Calculated properties

| Formula | Space group | System | Theory | Result | experiment |
|---|---|---|---|---|---|
| IrS2 | P42/mnm | - | r²SCAN | crystal density 8.073 g/cc; average nearest-neighbor distance 2.328 angstrom; a 5.348 angstrom; cell length c 3.687 angstrom; average nearest-neighbor distance at the 3-coordinate S site 2.341 angstrom | IrS2 (orthorhombic, Pnma): density = 8.43 g/cm³ |
| Na4Cl3F | Pm-3m | - | GGA-PBEsol | crystal density 2.243 g/cc; average nearest-neighbor distance 2.719 angstrom; a 5.439 angstrom; average distance from Cl to its 6 nearest neighbors 2.719 angstrom; average distance from F to its 6 nearest neighbors 2.719 angstrom | - |
| zincblende Si0.5Ge0.5 | - | (001) plane strained biaxially by -1% | GGA-PBEsol | crystal density 3.988 g/cc; average nearest-neighbor distance 2.388 angstrom; d_min(Ge–first shell) 2.388 angstrom; longest Ge bond length in the first coordination shell 2.388 angstrom; strain perpendicular to the (001) plane 0.756 % | - |
| ordered Cd0.5Hg0.5S | R3m | - | GGA-PBEsol | crystal density 6.228 g/cc; average nearest-neighbor distance 2.533 angstrom; a 4.147 angstrom; cell length c 20.25 angstrom; average nearest-neighbor distance at the 4-coordinate S site 2.537 angstrom | - |
| NbMoCo6 | P-6m2 | - | GGA-PBEsol | crystal density 9.975 g/cc; average nearest-neighbor distance 2.454 angstrom; a 5.069 angstrom; cell length c 4.059 angstrom; average nearest-neighbor distance at the 12-coordinate Mo site 2.532 angstrom | - |
| CsAu | Pm-3m | (110) plane strained biaxially by +2.4% | GGA-PBEsol | crystal density 7.415 g/cc; average nearest-neighbor distance 3.588 angstrom; d_min(Au–first shell) 3.588 angstrom; longest Au bond length in the first coordination shell 3.681 angstrom; strain perpendicular to the (110) plane -1.482 % | unstrained CsAu (CsCl type, Pm-3m): density = 7.065 g/cm³ |
| B3PN2 | Imm2 | - | GGA-PBEsol | crystal density 3.309 g/cc; average nearest-neighbor distance 1.640 angstrom; a 2.773 angstrom; b-axis length 8.397 angstrom; cell length c 3.940 angstrom; average distance from P to its 4 nearest neighbors 1.883 angstrom | - |
| PbS2 | P42/mnm | - | r²SCAN | crystal density 5.636 g/cc; average nearest-neighbor distance 2.637 angstrom; a 6.353 angstrom; cell length c 3.961 angstrom; average nearest-neighbor distance at the 3-coordinate S site 2.675 angstrom | - |
| CoAgAl3 | P3m1 | - | GGA-PBEsol | crystal density 5.445 g/cc; average nearest-neighbor distance 2.471 angstrom; a 4.139 angstrom; cell length c 5.093 angstrom; average nearest-neighbor distance at the 11-coordinate Ag site 2.689 angstrom | - |
| Ga2AlAs3 | I-4m2 | - | GGA-PBEsol | crystal density 4.750 g/cc; average nearest-neighbor distance 2.455 angstrom; a 4.015 angstrom; cell length c 16.97 angstrom; average nearest-neighbor distance at the 4-coordinate As site 2.455 angstrom | - |
| BN | F-43m | (001) plane strained biaxially by +2% | GGA-PBEsol | crystal density 3.407 g/cc; average nearest-neighbor distance 1.578 angstrom; d_min(B–first shell) 1.578 angstrom; longest B bond length in the first coordination shell 1.578 angstrom; strain perpendicular to the (001) plane -0.930 % | unstrained BN (c-BN, diamond-like, F-43m): density = 3.43 g/cm³ |
| PbGeSeTe | R3m | - | GGA-PBEsol | crystal density 7.399 g/cc; average nearest-neighbor distance 2.912 angstrom; a 4.226 angstrom; cell length c 21.17 angstrom; average nearest-neighbor distance at the 6-coordinate Ge site 2.909 angstrom | - |
| In | I4/mmm | - | r²SCAN | crystal density 7.250 g/cc; average nearest-neighbor distance 3.281 angstrom; average distance from In to its 12 nearest neighbors 3.349 angstrom | density = 7.31 g/cm³ (face-centred tetragonal, 293 K) |
| fluorite-type LuH2 | Fm-3m | - | GGA-PBEsol | crystal density 9.615 g/cc; average nearest-neighbor distance 2.149 angstrom; a 4.963 angstrom; average nearest-neighbor distance at the 8-coordinate Lu site 2.149 angstrom | density = 9.22 g/cm³ (fluorite), a = 5.033 Å (cubic fluorite-type, powder) |
| bcc K | - | +1% [110] uniaxial strain | GGA-PBEsol | crystal density 0.919 g/cc; average nearest-neighbor distance 4.502 angstrom; d_min(K–first shell) 4.502 angstrom; longest K bond length in the first coordination shell 4.523 angstrom; strain averaged over the two transverse directions -0.715 % | unstrained K (bcc, Im-3m): density = 0.86 g/cm³ |
| B2 TiAl | - | - | GGA-PBEsol | crystal density 3.953 g/cc; average nearest-neighbor distance 2.733 angstrom; a 3.156 angstrom; average nearest-neighbor distance at the 8-coordinate Ti site 2.733 angstrom | TiAl (P4/mmm): density = 3.8 g/cm³ (stoichiometric binary) |
| zinc-blende InP | F-43m | +1.5% uniaxial strain along [001] | GGA-PBEsol | crystal density 4.745 g/cc; average nearest-neighbor distance 2.550 angstrom; d_min(In–first shell) 2.550 angstrom; longest In bond length in the first coordination shell 2.550 angstrom; strain averaged over the two transverse directions -0.526 % | unstrained InP (F-43m): density = 4.79 g/cm³ (theoretical density) |
| zincblende BeS | - | - | GGA-PBEsol | crystal density 2.406 g/cc; average nearest-neighbor distance 2.096 angstrom; a 4.840 angstrom; average nearest-neighbor distance at the 4-coordinate Be site 2.096 angstrom | density = 2.36 g/cm³ (cubic, 298 K), a = 4.865 Å (sphalerite, 298 K) |
| Ta2VCN2 | Amm2 | - | GGA-PBEsol | crystal density 11.50 g/cc; average nearest-neighbor distance 1.995 angstrom; a 2.879 angstrom; b-axis length 8.962 angstrom; cell length c 5.068 angstrom; average nearest-neighbor distance at the 3-coordinate V site 1.918 angstrom | - |
| NaO4Re | I41/a | - | GGA-PBEsol | crystal density 5.427 g/cc; a 5.381 angstrom | density = 5.39 g/cm³, a = 5.362, c = 11.718 Å (scheelite) |
| YLuPt2Sb2 | P-4m2 | - | GGA-PBEsol | crystal density 10.90 g/cc; average nearest-neighbor distance 2.805 angstrom; average distance from Y to its 4 nearest neighbors 2.829 angstrom; average distance from Lu to its 4 nearest neighbors 2.793 angstrom | - |
| W3Nb | Pm-3m | - | GGA-PBEsol | crystal density 16.24 g/cc; average nearest-neighbor distance 2.856 angstrom; a 4.039 angstrom; average nearest-neighbor distance at the 12-coordinate Nb site 2.856 angstrom | - |
| ordered BaSe0.25S0.75 | Pm-3m | - | GGA-PBEsol | crystal density 4.589 g/cc; average nearest-neighbor distance 3.200 angstrom; a 6.400 angstrom; average distance from S to its 6 nearest neighbors 3.200 angstrom; average distance from Se to its 6 nearest neighbors 3.200 angstrom | - |
| K2HCl | P4/mmm | - | GGA-PBEsol | crystal density 1.736 g/cc; average nearest-neighbor distance 3.015 angstrom; average distance from Cl to its 6 nearest neighbors 3.015 angstrom; average distance from H to its 6 nearest neighbors 3.015 angstrom | - |
| CaPt5 | P6/mmm | - | GGA-PBEsol | crystal density 15.76 g/cc; average nearest-neighbor distance 2.730 angstrom; a 5.311 angstrom; cell length c 4.380 angstrom; mean distance between the Pt site and its first-shell neighbors 2.667 angstrom | a = 5.322, c = 4.368 Å (Cu5Ca type) |
| SrCdSi | P-6m2 | - | GGA-PBEsol | crystal density 4.830 g/cc; average nearest-neighbor distance 2.856 angstrom; a 4.439 angstrom; cell length c 4.596 angstrom; average nearest-neighbor distance at the 3-coordinate Cd site 2.563 angstrom | - |
| Hf3VN4 | P4/mmm | - | GGA-PBEsol | crystal density 12.31 g/cc; average nearest-neighbor distance 2.151 angstrom; a 3.131 angstrom; cell length c 8.841 angstrom; average nearest-neighbor distance at the 6-coordinate V site 2.198 angstrom | - |
| K2HgO2 | I4/mmm | - | r²SCAN | crystal density 4.838 g/cc; average nearest-neighbor distance 2.250 angstrom; a 3.899 angstrom; cell length c 14.04 angstrom; average nearest-neighbor distance at the 5-coordinate K site 2.757 angstrom | a = 3.92, c = 13.974 Å (diffraction) |
| TaP | P-6m2 | - | GGA-PBEsol | crystal density 11.36 g/cc; average nearest-neighbor distance 2.519 angstrom; a 3.284 angstrom; cell length c 3.318 angstrom; average nearest-neighbor distance at the 6-coordinate Ta site 2.519 angstrom | TaP (I41md): density = 11.1 g/cm³ |
| CdS | P63/mmc | - | GGA-PBEsol | crystal density 5.969 g/cc; average nearest-neighbor distance 2.719 angstrom; a 3.815 angstrom; cell length c 6.377 angstrom; minimum Cd–neighbor distance d_min 2.719 angstrom | CdS (wurtzite, zincblende): density = 4.82 g/cm³ (300 K) |
| LiCuGa2Te4 | I-4 | - | GGA-PBEsol | crystal density 5.367 g/cc; average nearest-neighbor distance 2.593 angstrom; a 6.092 angstrom; cell length c 12.01 angstrom; average distance from Li to its 4 nearest neighbors 2.671 angstrom; average distance from Cu to its 4 nearest neighbors 2.560 angstrom | - |
| W7Ta | Pm-3 | - | GGA-PBEsol | crystal density 18.83 g/cc; average nearest-neighbor distance 2.599 angstrom; a 5.058 angstrom; average nearest-neighbor distance at the 12-coordinate Ta site 2.829 angstrom | - |